Calculated properties

We ran hybrid DFT (HSE06) on YCu₃Se₃ [R-3] and found that its net magnetic moment is 0.0 μB per atom.
We ran DFT-PBE on Zr₃PdPt₂Sn₃ [Imm2] and found that its net magnetic moment is 0.0 μB per atom.
When Ho₂MgO₄ [Fd-3m] is calculated with DFT (r2SCAN) (remark: 4f moments left out), the net magnetic moment is 0.0 μB per atom.
When L12 CoPt₃ is calculated with DFT-PBE, the net magnetic moment is 0.0 μB per atom. Measurements on CoPt3 (Pm-3m) find a saturation moment per atom of 0.61 μB.
When MoRh₂B₂ [Cc] is calculated with DFT (r2SCAN), the net magnetic moment is 0.0 μB per atom.
We ran DFT (r2SCAN) on RuP4 [C2/c] and found that its net magnetic moment is 0.0 μB per atom.
When ZrTi₂Ru [P4/nmm] is calculated with DFT-PBEsol, the net magnetic moment is 0.0 μB per atom.
When KMn₂SbSe [I4mm] is calculated with r2SCAN+rVV10, the net magnetic moment is 0.0 μB per atom.
We ran DFT (r2SCAN) on BaLaFe₈ [P-3m1] (remark: the magnetic order is undecided) and found that its net magnetic moment is 0.0 μB per atom.
When Cs₅Pb₂F₉ [R32] is calculated with DFT (r2SCAN), the net magnetic moment is 0.0 μB per atom.
We ran DFT (r2SCAN) on CsAgC₂ [P4/mmm] and found that its net magnetic moment is 0.0 μB per atom.
When Cs2Xe6S [Fm-3m] is calculated with DFT (r2SCAN), the net magnetic moment is 0.0 μB per atom.
When LiPt₂Zn [I4/mmm] is calculated with r2SCAN+rVV10, the net magnetic moment is 0.0 μB per atom.
We ran r2SCAN+rVV10 on AuPS₄ [C2/c] and found that its net magnetic moment is 0.0 μB per atom.
When CoMnSe₂ [Pna2₁] is calculated with DFT (r2SCAN), the net magnetic moment is 0.5 μB per atom.
We ran DFT (r2SCAN) on KNaMn₂As₂ [P4/nmm] and found that its net magnetic moment is 0.0 μB per atom.
When ZnMnSe₂ [Pmc2₁] is calculated with r2SCAN+rVV10, the net magnetic moment is 0.0 μB per atom.
When BaNb₂O₆ [P6₃/m] is calculated with DFT (r2SCAN), the net magnetic moment is 0.0 μB per atom.
We ran rev-vdW-DF2 on AuTeBr₇ [P1] and found that its net magnetic moment is 0.0 μB per atom.
When LiAl2B2 [R-3m] is calculated with DFT-PBE, the net magnetic moment is 0.0 μB per atom.
We ran DFT (r2SCAN) on Mg₂Nb₂C [P-3m1] and found that its net magnetic moment is 0.0 μB per atom.
When LiWN₂ [P6₃/mmc] is calculated with DFT-PBE, the net magnetic moment is 0.0 μB per atom.
We ran DFT (r2SCAN) on BAsO₃ [Fdd2] and found that its net magnetic moment is 0.0 μB per atom.
We ran r2SCAN+U on RbFeTe₂O₈ [C2/m] and found that its net magnetic moment is 0.0 μB per atom.
When Tl₂MoCl₅ [I4/mcm] is calculated with r2SCAN+U+rVV10, the net magnetic moment is 0.0 μB per atom.
We ran r2SCAN+rVV10 on Y₂BiO₃Br₃ [P4/nmm] and found that its net magnetic moment is 0.0 μB per atom.
When BaSrRu2O6 [P4/mmm] is calculated with DFT (r2SCAN), the net magnetic moment is 0.4 μB per atom.
When Th2N2Se [P-3m1] is calculated with DFT (r2SCAN), the net magnetic moment is 0.0 μB per atom.
We ran DFT (r2SCAN) on Ni2MnIrO6 [R3] and found that its net magnetic moment is 0.0 μB per atom.
We ran DFT (r2SCAN) on K₂PtO₂ [Immm] and found that its net magnetic moment is 0.0 μB per atom.
When MgNiMnF₆ [P4₂nm] is calculated with r2SCAN+U (remark: the magnetic order is undecided), the net magnetic moment is 0.0 μB per atom.
We ran DFT (r2SCAN) on As [P-3m1] and found that its net magnetic moment is 0.0 μB per atom.